Calculations on triclinic C₂₀H₂₄N₂O₁₄Rb₂ (space group No. 2) with hybrid DFT (HSE06) yield a calculated least direct gap of 2.83 eV and a calculated band gap with spin-orbit coupling of 2.55 eV.
With r2SCAN+rVV10, we obtain for rhombohedral Lu₂GeBr₂ (space group No. 166) a calculated least direct gap of 0.84 eV.
Calculations on orthorhombic magnesium tin nitride (space group No. 33) with hybrid DFT (HSE06) yield a calculated least direct gap of 2.27 eV, a calculated band gap with spin-orbit coupling of 2.27 eV and a calculated least direct gap with spin-orbit coupling of 2.27 eV. Measurements on MgSnN2 (alloy, Fm-3m) find a band gap of 2.3 eV.
Calculations on monoclinic C₁₃H₁₂N₄O₄ (space group No. 4) with r2SCAN+rVV10 yield a calculated least direct gap of 2.16 eV.
With hybrid DFT (HSE06), we obtain for tetragonal Ag₂MnSnS₄ (space group No. 82) a calculated least direct gap of 1.80 eV and a calculated band gap with spin-orbit coupling of 1.79 eV. In the lab, Ag2MnSnS4 (monoclinic) shows a band gap of 2.0 eV.
Calculations on triclinic C₁₃H₁₈N₂O₂S (space group No. 2) with hybrid DFT (HSE06) yield a calculated least direct gap of 4.63 eV and a calculated band gap with spin-orbit coupling of 4.63 eV.
Calculations on cubic Ba₂ZnTcO₆ (space group No. 225) with hybrid DFT (HSE06) yield a calculated least direct gap of 1.41 eV.
Calculations on monoclinic Hg₃SnTe₂F₆ (space group No. 12) with hybrid DFT (HSE06) yield a calculated least direct gap of 3.38 eV, a calculated band gap with spin-orbit coupling of 3.08 eV and a calculated least direct gap with spin-orbit coupling of 3.25 eV.
With hybrid DFT (HSE06), we obtain for orthorhombic lanthanum tungsten nitride (space group No. 40) a calculated least direct gap of 2.32 eV, a calculated band gap with spin-orbit coupling of 2.32 eV and a calculated least direct gap with spin-orbit coupling of 2.32 eV. Experiment gives LaWN3 (R3c) a smallest direct gap of 2.2 eV (powder) and a band gap of 1.2 eV (powder).
With hybrid DFT (HSE06), we obtain for monoclinic Ca₃Mn₂WO₉ (space group No. 14) a calculated least direct gap of 1.74 eV.
With DFT (r2SCAN), we obtain for cubic tungsten dinitride (space group No. 227) a calculated least direct gap of 0.96 eV and a calculated band gap with spin-orbit coupling of 0.90 eV.
Calculations on monoclinic RbCeBeSe₃ (space group No. 11) with hybrid DFT (HSE06) yield a calculated least direct gap of 2.95 eV.
With hybrid DFT (HSE06), we obtain for Ac(OH)S (space group P3m1) a calculated least direct gap of 2.99 eV, a calculated band gap with spin-orbit coupling of 2.88 eV and a calculated least direct gap with spin-orbit coupling of 2.88 eV.
With hybrid DFT (HSE06), we obtain for monoclinic LiCa₂IrO₆ (space group No. 14) a calculated least direct gap of 0.92 eV.
With hybrid DFT (HSE06), we obtain for monoclinic Na₃Pb₂NbS₆ (space group No. 12) a calculated least direct gap of 1.18 eV, a calculated band gap with spin-orbit coupling of 1.08 eV and a calculated least direct gap with spin-orbit coupling of 1.12 eV.
Calculations on trigonal zinc(II) sulfide (space group No. 156) with GW (G₀W₀@r2SCAN) yield a calculated least direct gap of 3.68 eV, a quasiparticle weight at valence top of 0.78, a quasiparticle weight at conduction bottom of 0.82, a calculated band gap with spin-orbit coupling of 3.66 eV and a calculated least direct gap with spin-orbit coupling of 3.66 eV. Experimentally, ZnS (zincblende, F-43m) has a band gap of 3.68 eV (300 K). Experimentally, ZnS (β, F-43m) has a band gap of 3.54 eV (300 K).
Calculations on A-type europium sesquioxide with hybrid DFT (HSE06) yield a calculated least direct gap of 3.03 eV. Measurements on Eu2O3 (cubic, Ia-3) find a band gap of 4.3 eV.
Calculations on InAlSe2 (space group C2/c) with hybrid DFT (HSE06) yield a calculated least direct gap of 0.98 eV and a calculated band gap with spin-orbit coupling of 0.56 eV.
Calculations on monoclinic CuSe₂Cl (space group No. 14) with hybrid DFT (HSE06) yield a calculated least direct gap of 1.65 eV and a calculated band gap with spin-orbit coupling of 1.53 eV. In experiments on it, the band gap is 1.45 eV and the optical gap is 1.6 eV (single crystal, 298 K, spectral reflectance).
Calculations on Bi2ZnS4 (space group C2/m) with hybrid DFT (HSE06) yield a calculated least direct gap of 2.15 eV, a calculated band gap with spin-orbit coupling of 1.60 eV and a calculated least direct gap with spin-orbit coupling of 1.70 eV.
Calculations on monoclinic Na₂CeNpN₄ (space group No. 10) with hybrid DFT (HSE06) yield a calculated least direct gap of 2.17 eV.
With hybrid DFT (HSE06), we obtain for monoclinic BaSr₂MnBr₈ (space group No. 10) a calculated least direct gap of 4.78 eV.
With hybrid DFT (HSE06), we obtain for CaMnPa2O8 (space group Cmmm) a calculated least direct gap of 2.99 eV and a calculated band gap with spin-orbit coupling of 2.85 eV.
With DFT (r2SCAN), we obtain for rhombohedral CaPuO₄ (space group No. 166) a calculated least direct gap of 0.54 eV and a calculated band gap with spin-orbit coupling of 0.31 eV.